Simulation summary

compound & symmetry & case & method & remark & result & measured \\
\hline
Ti2GeO6 & C222 & - & revPBE & - & computed band gap 3.63 eV & - \\
Cd$_3$Pd & Pm$\bar{3}$m & neutral cadmium interstitial, 32-atom host supercell, Pd-rich regime & PBEsol & doubtful & defect formation energy 3.02 eV & - \\
Sb$_2$Te$_3$ (antimony tritelluride) & R$\bar{3}$m & two-dimensional (2D) nanosheet, 1-layer slab & rSCAN & - & electron affinity (EA) 4.10 eV & - \\
Cd$_3$SSe$_2$ & P$\bar{3}$m1 & - & PBEsol & doubtful: the average over energy may be far from the value at the Fermi level itself, and can even change the other way & DOS near E$_F$ (about ±0.4 eV) 0.265 states/eV per atom & - \\
ZnCsBr$_3$ & P6$_3$/mmc & - & PET-OMat-S (machine-learned potential) & - & ΔH$_f$ -1.38 eV atom⁻¹ & - \\
CaC2-II & C2/c & (010) surface, 8.2 Å film & r2SCAN & - & average distance from each atom to its closest neighbor 1.670 Å; vertical distance between the film's topmost and bottommost nuclei 7.032 Å; shortest nearest-neighbor distance 1.252 Å & - \\
NbTiP$_2$ & Imm2 & - & PBE & - & polycrystalline transverse sound velocity 4.055 km s⁻¹; θ$_D$ from the mean sound velocity 535.5 K & - \\
W2SSe3 & Pmc21 & sheet, 1 layer & PBE+D3(BJ) & doubtful & electron affinity (EA) 3.67 eV & - \\
In$_3$La (111) surface & Pm$\bar{3}$m & 10.9 Å thick film & PBEsol+D3(BJ) & - & computed band gap 0.00 eV & bulk In3La (Pm-3m): band gap = 0 eV (a metal, no gap) \\
stishovite (silicon dioxide) & - & (110) face, 8.9 Å thick film & PBEsol & - & average distance from each atom to its closest neighbor 1.735 Å; vertical distance between the film's topmost and bottommost nuclei 8.262 Å; shortest nearest-neighbor distance 1.675 Å & - \\
Cu (copper) & - & (001)-oriented slab, thickness ≈ 11 Å, Pd substituted for the outermost Cu & PBE & - & workfunction 5.12 eV & - \\
BiIn$_2$Ni$_6$Sb & P2 & - & PBEsol & - & DOS near E$_F$ (about ±0.4 eV) 0.589 states/eV per atom & - \\
BiNbLi$_2$O$_6$ (11$\bar{2}$0) surface & R$\bar{3}$ & 7.8 Å thick film & PBEsol & - & E$_{vac}$ − E$_{VBM}$ 7.04 eV & - \\
TaNb3AsP3 & Cm & (010) surface, 6.7 Å film & PBE & - & DOS near E$_F$ (about ±0.2 eV) 0.607 states/eV per atom & - \\
SnPbO$_2$ & P4mm & two-dimensional (2D) nanosheet, 2-layer stack & r2SCAN & doubtful & electron affinity (EA) 1.52 eV & - \\
NiPtK$_4$H$_4$ & P4/mmm & neutral potassium interstitial, 30-atom supercell & PBE & - & computed energy separation between the highest filled and lowest empty states 0.000 eV & - \\
CuAl (11$\bar{2}$0) surface & R$\bar{3}$m & 4.1 Å thick film & PBEsol & doubtful & DOS near E$_F$ (about ±0.2 eV) 0.613 states/eV per atom & - \\
rhombohedral germanium monoselenide & R3m & two-dimensional (2D) nanosheet, 1-layer slab & PET-OMAD-S (machine-learned potential) & doubtful: it includes the strain energy of another functional's geometry & ΔH$_f$ -0.10 eV atom⁻¹ & - \\
Zr4MoC5 & R-3m & neutral Zr vacancy (site 1 of 2), 30-atom cell & r2SCAN & - & DOS near E$_F$ (about ±0.4 eV) 0.269 states/eV per atom & - \\
GaAlAs$_2$ (11$\bar{2}$0) surface & P3m1 & 8.0 Å thick film & PBEsol & - & surface energy 0.67 J m⁻² & - \\
TiSiO$_4$ (titanium orthosilicate) & I4$_1$md & (110) face, 8.8 Å thick film & RPBE & - & computed direct gap E$_g$,dir 2.318 eV & - \\
InSc$_3$YN$_5$ (010) surface & Imm2 & 6.9 Å thick film & PBE & doubtful: it includes the strain energy of another functional's geometry & surface energy 0.92 J m⁻² & - \\
MoSi2-type Hf2Cu & I4/mmm & (100) surface, 6.3 Å film & PBEsol & - & computed band gap 0.00 eV & - \\
Ba$_4$SeS$_3$ & Pm$\bar{3}$m & - & PBE & - & total (electronic + ionic) dielectric constant 15.9 & - \\
MoWTe$_4$ & Cm & - & SevenNet-0+D3(BJ) (machine-learned potential) & - & volume per atom 24.4 Å³ per atom & - \\
ZnSnO$_3$ (zinc metastannate) & C2/m & (100) face, 12.6 Å thick film & PBE & - & E$_{vac}$ − E$_{VBM}$ 6.15 eV & - \\
GeSiO$_4$ (010) surface & Cc & 4.4 Å thick film & HSE06@PBE & - & E$_{vac}$ − E$_{VBM}$ 9.69 eV & - \\
w-aluminum nitride & - & neutral aluminum vacancy, 36-atom supercell & PBE & - & total magnetic moment per cell 3 μB; maximum spin magnetic moment on a single atom 0.434 μB & - \\
polar orthorhombic zirconium oxide (100) surface & - & 8.0 Å thick film & HSE06@PBE & - & electron affinity (EA) 2.79 eV & ZrO2 (phase not stated): electron affinity = 2.07 eV \\
TiZrHf$_2$S$_8$ & C2/m & two-dimensional (2D) nanosheet, 2-layer stack & LDA & - & E$_{vac}$ − E$_{VBM}$ 6.34 eV & - \\
ZrHfCo$_4$Si$_4$ & P4/mmm & - & PET-OMat-S (machine-learned potential) & - & bulk modulus B$_0$ 179 GPa & - \\
YAuH2O4 & Pm & - & PBE & - & mass per unit volume 6.559 g/cm3; average distance from each atom to its closest neighbor 1.453 Å; lattice parameter a 4.671 Å; b-axis length 3.677 Å; c-axis length 5.201 Å; interaxial angle β in the conventional cell 94.26 degrees & - \\